Simulation summary

[PET-OMat-S (machine-learned potential)] In2PdNi (P4/mmm): cell volume per atom = 17.0 Å³/atom
[r2SCAN] cubic BaZrO3: cell volume per atom = 14.9 Å³/atom; vs experiment: volume = 14.73 Å³/atom (diffraction)
[SCAN+rVV10] LiTaSe2 (P-6m2): cell volume per atom = 18.2 Å³/atom
[mBEEF] Cs2BiF6 (P-3m1): cell volume per atom = 21.3 Å³/atom
[r2SCAN] ScRhGa5 (P4/mmm): cell volume per atom = 16.8 Å³/atom
[vdW-DF-cx] Ca2MgSe3 (Cc): cell volume per atom = 32.2 Å³/atom
[HSE06] NbW2Mo3 (Amm2): cell volume per atom = 15.9 Å³/atom
[r2SCAN] HfSi2C3 (Imm2): cell volume per atom = 12.0 Å³/atom
[PBEsol] BaHfAs2O8 (P-3): cell volume per atom = 15.5 Å³/atom
[WC] K2NaBi (F-43m): cell volume per atom = 34.5 Å³/atom
[PBEsol] RbMoSeO6 (P312), +1% uniaxial deformation along [11-20]: cell volume per atom = 15.8 Å³/atom
[r2SCAN] Ti3Pt4 (I4/mmm), +0.8% uniaxial strain along [100]: cell volume per atom = 15.9 Å³/atom
[LAK] Ru7Pd (Im-3m): cell volume per atom = 14.7 Å³/atom
[PBEsol] IrNi2InB (P4/mmm): cell volume per atom = 12.5 Å³/atom
[PET-OMAD-S (machine-learned potential)] Mg3AuN (Pm-3m): cell volume per atom = 15.2 Å³/atom
[PET-OMat-S (machine-learned potential)] CaO2 (Immm), -2.25% biaxial strain parallel to (100): cell volume per atom = 12.8 Å³/atom
[rVV10] IrOI2 (Immm): cell volume per atom = 25.3 Å³/atom
[LDA] GaAlSb2 (P21/m): cell volume per atom = 28.6 Å³/atom
[MACE-MPA-0 (machine-learned potential)] CuPt-ordered Ga2PAs, +0.5% biaxial strain parallel to (0001): cell volume per atom = 22.4 Å³/atom
[SOGGA] CoCuSn2 (P-3m1): cell volume per atom = 17.1 Å³/atom
[PET-OMAD-S (machine-learned potential)] YScCu2Ga2 (P-3m1), at 3 GPa: cell volume per atom = 16.8 Å³/atom
[HISS] BaSrAu4 (C2/m): cell volume per atom = 27.4 Å³/atom
[r²SCAN+rVV10+SOC] InGa2Te2Se (Cm): cell volume per atom = 30.6 Å³/atom
[PBEsol] Sr4Ir4CdInSi2 (I4mm): cell volume per atom = 23.7 Å³/atom
[OFR2] ZrAuZn4 (P6/mmm): cell volume per atom = 15.7 Å³/atom
[r2SCAN] Al2TaNbS8 (Immm): cell volume per atom = 19.9 Å³/atom
[r²SCAN+rVV10] Cu9Sn2Rh (Immm): cell volume per atom = 13.2 Å³/atom
[HISS] MgPd5 (Cmmm), +2.4% biaxial strain in the (001) plane: cell volume per atom = 15.3 Å³/atom
[r²SCAN+rVV10+SOC] KBi2NbO6 (C2/m): cell volume per atom = 15.5 Å³/atom
[WC] Cs2SN2 (R-3m): cell volume per atom = 27.6 Å³/atom
[vdW-DF-cx] CsBrI2 (R-3m): cell volume per atom = 42.2 Å³/atom
[HSE06] TaZrCrRu (P4mm): cell volume per atom = 16.3 Å³/atom